Simulation summary

We ran DFT (PBEsol) on TiZrVC2 (R3m) (remark: without LO-TO splitting) and found that its highest optical phonon frequency at Γ is 659 cm-1. When anti-CdI2-type Ag2F (uniaxial [1-100] strain of -1%) is calculated with DFT (r2SCAN) (remark: without LO-TO splitting), the highest optical phonon frequency at Γ is 262 cm-1. When AlBNAs (R3m) (+0.8% biaxial strain in the (10-10) plane) is calculated with DFT (PBEsol) (remark: without LO-TO splitting), the highest optical phonon frequency at Γ is 854 cm-1. We ran DFT (PBEsol) on defect chalcopyrite CdGa2S4 (I-4) (remark: without LO-TO splitting) and found that its highest optical phonon frequency at Γ is 359 cm-1. Experimentally, it has a highest zone-centre phonon of 363 cm⁻¹ (single crystal, room-temperature Raman). We ran PET-OMAD-S (machine-learned potential) on rock-salt NaBr (under 0.5 GPa pressure) (remark: without LO-TO splitting) and found that its highest optical phonon frequency at Γ is 143 cm-1. Experiment gives NaBr (Fm-3m) a highest zone-centre phonon of 135 cm⁻¹ (film, far-infrared transmission). We ran PET-OMAD-S (machine-learned potential) on rock-salt AgBr (under 4 GPa pressure) (remark: without LO-TO splitting) and found that its highest optical phonon frequency at Γ is 112 cm-1. Experiment gives AgBr (Fm-3m) at ambient pressure a highest zone-centre phonon of 85 cm⁻¹ (25 K, far-infrared reflection). When TaNbC2 (P4/mmm) is calculated with DFT (PBEsol) (remark: without LO-TO splitting), the highest optical phonon frequency at Γ is 611 cm-1. When half-Heusler MgCuBi (F-43m) is calculated with PET-OMAD-S (machine-learned potential) (remark: without LO-TO splitting), the highest optical phonon frequency at Γ is 193 cm-1. When trigonal LaMg2Ge2 (P-3m1) is calculated with DFT (r2SCAN) (remark: without LO-TO splitting), the highest optical phonon frequency at Γ is 243 cm-1. When α-Mg3Sb2 (uniaxial [11-20] strain of -0.5%) is calculated with PET-MAD-S 1.6+D3(BJ) (machine-learned potential) (remark: without LO-TO splitting), the highest optical phonon frequency at Γ is 256 cm-1. When B2 RhAl is calculated with DFT (LDA) (remark: without LO-TO splitting), the highest optical phonon frequency at Γ is 294 cm-1. We ran DFT (PBEsol) on trigonal InAl2N3 (P3m1) (remark: without LO-TO splitting) and found that its highest optical phonon frequency at Γ is 779 cm-1. When tetragonal TiW2 (I4/mmm) is calculated with DFT (PBEsol) (remark: without LO-TO splitting), the highest optical phonon frequency at Γ is 267 cm-1. When AlB2-type ZrB2 (P6/mmm) (-1.6% isotropic strain within the (11-20) plane) is calculated with PET-OMat-S (machine-learned potential) (remark: without LO-TO splitting), the highest optical phonon frequency at Γ is 793 cm-1. We ran DFT (PBEsol) on rhombohedral HfSiC2 (R3m) (-2.4% isotropic strain within the (0001) plane) (remark: without LO-TO splitting) and found that its highest optical phonon frequency at Γ is 798 cm-1. When tetragonal MgZn2O3 (I-4m2) (+2% isotropic strain within the (100) plane) is calculated with DFT (PBEsol) (remark: without LO-TO splitting), the highest optical phonon frequency at Γ is 567 cm-1. We ran PET-OMAD-S (machine-learned potential) on trigonal CaTa2O6 (P-31m) (remark: without LO-TO splitting) and found that its highest optical phonon frequency at Γ is 731 cm-1. When cubic AgAl3 (Pm-3m) is calculated with DFT (PBEsol) (remark: without LO-TO splitting), the highest optical phonon frequency at Γ is 287 cm-1. We ran DFT (PBEsol) on trigonal Sc2C (P-3m1) (remark: without LO-TO splitting) and found that its highest optical phonon frequency at Γ is 477 cm-1. We ran DFT (r2SCAN) on omega-phase Ti (under 8 GPa pressure) (remark: without LO-TO splitting) and found that its highest optical phonon frequency at Γ is 250 cm-1. When B2 IrAl (Pm-3m) (-1.5% biaxial strain in the (001) plane) is calculated with DFT (PBEsol) (remark: without LO-TO splitting), the highest optical phonon frequency at Γ is 302 cm-1. We ran DFT (PBEsol) on rock-salt TiC (Fm-3m) (remark: without LO-TO splitting) and found that its highest optical phonon frequency at Γ is 541 cm-1. When CsAu (Pm-3m) (-1.2% uniaxial strain along [001]) is calculated with DFT (PBEsol) (remark: without LO-TO splitting), the highest optical phonon frequency at Γ is 60 cm-1. We ran DFT (PBEsol) on GaAs (remark: without LO-TO splitting) and found that its highest optical phonon frequency at Γ is 263 cm-1. As measured, GaAs (F-43m) has a highest zone-centre phonon of 267.5 cm⁻¹ (zone-centre TO phonon). When B1 MgSe is calculated with DFT (PBEsol) (remark: without LO-TO splitting), the highest optical phonon frequency at Γ is 190 cm-1. We ran DFT (PBEsol) on D022 TaAl3 (I4/mmm) (remark: without LO-TO splitting) and found that its highest optical phonon frequency at Γ is 361 cm-1. When tetragonal ZrRuNiSi2 (I-4m2) is calculated with PET-OMAD-S (machine-learned potential) (remark: without LO-TO splitting), the highest optical phonon frequency at Γ is 508 cm-1. We ran DFT (PBEsol) on tetragonal YNi2P2 (I4/mmm) (remark: without LO-TO splitting) and found that its highest optical phonon frequency at Γ is 406 cm-1. When rhombohedral MgCdSe2 (R3m) (fixed MgZnSe2 cell) is calculated with DFT (PBE) (remark: without LO-TO splitting), the highest optical phonon frequency at Γ is 317 cm-1. We ran PET-OMAD-S (machine-learned potential) on beta-Lu2Si2O7 (remark: without LO-TO splitting) and found that its highest optical phonon frequency at Γ is 1082 cm-1. We ran DFT (LDA) on TiNiSi (F-43m) (remark: without LO-TO splitting) and found that its highest optical phonon frequency at Γ is 351 cm-1. We ran DFT (PBEsol) on zinc-blende CdSe (F-43m) (remark: without LO-TO splitting) and found that its highest optical phonon frequency at Γ is 167 cm-1. Experimentally, it has a zone-centre TO phonon of 169 cm⁻¹ (zincblende, 300 K).